DFT-r2SCAN gives tetragonal BaMgIn3 in I4mm an average DOS within approximately ±0.4 eV of the Fermi level of 0.329 states/eV per atom.
DFT-HSE06 predicts that a neutral hafnium-on-titanium antisite (HfTi) (14-fold site) in triclinic HfTi4N in P-1 (supercell size: 36 atoms) has an average DOS within approximately ±0.4 eV of the Fermi level of 0.497 states/eV per atom.
DFT-r2SCAN gives the (010) surface of Nb2WMo3 in Cmmm (20.2 Å film) a WF of 4.5 eV.
SG4 predicts that tungsten substituting for iridium (W_Ir) in cubic VIr3 in Pm-3m (1 in every 24 substituted) has an average DOS within approximately ±0.4 eV of the Fermi level of 0.693 states/eV per atom.
DFT-r2SCAN gives triclinic CaScMg4Cu4 in P-1 an enthalpy of formation of -0.1 eV per atom.
MS0 predicts that the (110) surface of TaNbMoMn in P4mm (8.8 Å film) (remark: doubtful: the cells may be in different spin or electronic states, so their differences needn't come from the stated change) has an average DOS within approximately ±0.2 eV of the Fermi level of 0.811 states/eV per atom.
DFT-PBEsol gives the (11-20) facet of rhombohedral NiCu3Al in R3m (5.2-Å-thick slab) an average DOS within approximately ±0.2 eV of the Fermi level of 0.688 states/eV per atom, a spin polarization near EF of -22.34 % and a largest atomic spin magnetic moment of 0.404 Bohr magnetons.
r²SCAN+SOC predicts that the (0001) facet of rhombohedral Pd3AuBi2Sb6 in R-3 (11.1-Å-thick slab) (remark: doubtful: it includes the strain energy of another functional's geometry) has a surface formation energy of 0.8 J m-2.
DFT-HSE06 predicts that the (001) facet of tetragonal Pd8Al in I4/mmm (3.9-Å-thick slab) has an average DOS within approximately ±0.2 eV of the Fermi level of 0.622 states/eV per atom.
DFT-r2SCAN gives a neutral H interstitial in Au8In in C2/m (27-atom cell) an average DOS within approximately ±0.4 eV of the Fermi level of 0.271 states/eV per atom.
DFT (LDA) predicts that a slab cut parallel to the (10-10) plane of Mg5Bi (thickness ≈ 8 Å, indexed as {11-20} in the underlying hexagonal cell, Al substituted for the outermost Mg) (remark: doubtful) has an average DOS within approximately ±0.2 eV of the Fermi level of 0.317 states/eV per atom.
optB88-vdW predicts that monoclinic HfW3Mo4N8 in Pm has an average DOS within approximately ±0.4 eV of the Fermi level of 0.376 states/eV per atom.
DFT-r2SCAN gives the (001) facet of tetragonal Ra2GeO4 in I4/mmm (13.3-Å-thick slab) an E_vac − E_CBM of 0.6 eV.
DFT-HSE06 predicts that the (11-20) facet of rhombohedral CaPdCuGa in R3m (12.8-Å-thick slab) has a WF of 3.7 eV.
DFT-r2SCAN gives a neutral magnesium vacancy defect (VMg) in monoclinic Ca4Mg in Cc (supercell size: 30 atoms) an average DOS within approximately ±0.4 eV of the Fermi level of 1.078 states/eV per atom.
DFT-r2SCAN gives cadmium substituting for silver (CdAg) (site 1 of 3) in rhombohedral Ag5Cu4 in R3 (1 in every 20 substituted) an a-axis lattice constant of 4.827 Å, a c-axis lattice parameter of 19.97 Å, a ⟨d⟩ from the doped site to its 12 NNs of 2.801 Å and a volume change per atom of 0.490 %.
In experiments on SrSeO3 (P21/m), the volume is 15.29 Å³/atom (295 K, diffraction). DFT-r2SCAN predicts that SrSeO3 in P21/m has a V/N of 15 Å3/atom.
DFT-PBEsol gives a slab cut parallel to the (0001) plane of TaCo2Ni (film thickness ~12 Å, plane indexed on the ordered lattice, Cu replacing the outermost Co atoms) a WF of 4.8 eV.
DFT-PBEsol predicts that tungsten substituting for zirconium (WZr) in tetragonal ZrNi2Si2 in I4/mmm (1 in every 5 substituted) has an average DOS within approximately ±0.4 eV of the Fermi level of 0.571 states/eV per atom.
optB88-vdW gives silver substituting for platinum (AgPt) in skutterudite BaPt4Ge12 (1 in every 8 substituted) an average DOS within approximately ±0.4 eV of the Fermi level of 0.471 states/eV per atom.
DFT-r2SCAN predicts that neutral interstitial indium (In_i) in tetragonal Ag15InSn4 in P4/mmm (40-atom supercell, elemental reference states) (remark: doubtful: the cell, or its vacuum, may be too small for this result) has a defect formation energy of 2.1 eV.
DFT (LDA) predicts that trigonal In4N3P in P3m1 has an average DOS within approximately ±0.4 eV of the Fermi level of 0.087 states/eV per atom.
DFT-r2SCAN predicts that the (010) facet of orthorhombic Hg2Zn3S5 in Imm2 (9.9-Å-thick slab) has an ionization energy of 5.9 eV.
DFT-r2SCAN predicts that the (110) facet of tetragonal MnRh5In4 in P4/mmm (4.5-Å-thick slab) has a WF of 4.5 eV.